KSi2P3 (C2/c): theory against experiment

### Volume
| source | value | notes |
|---|---|---|
| DFT-HSE06 | 22.61 Å³/atom | calculated |
| B3LYP | 23.58 Å³/atom | calculated |
| PBE0 | 22.67 Å³/atom | calculated |
| DFT (LDA) | 21.49 Å³/atom | calculated |
| DFT-PBE | 23.07 Å³/atom | calculated |
| optB88-vdW | 22.69 Å³/atom | calculated |
| MS2 | 22.53 Å³/atom | calculated |
| DFT-PBEsol | 22.22 Å³/atom | calculated |
| DFT-r2SCAN | 22.6 Å³/atom | calculated |
| vdW-DF3-opt2 | 22.32 Å³/atom | calculated |
| r2SCAN+D3 | 22.13 Å³/atom | calculated |
| r2SCANh | 22.57 Å³/atom | calculated |
| PBE+D3 | 21.99 Å³/atom | calculated |
| RPBE | 23.95 Å³/atom | calculated |
| experiment | 22.44 Å³/atom | 296 K, diffraction |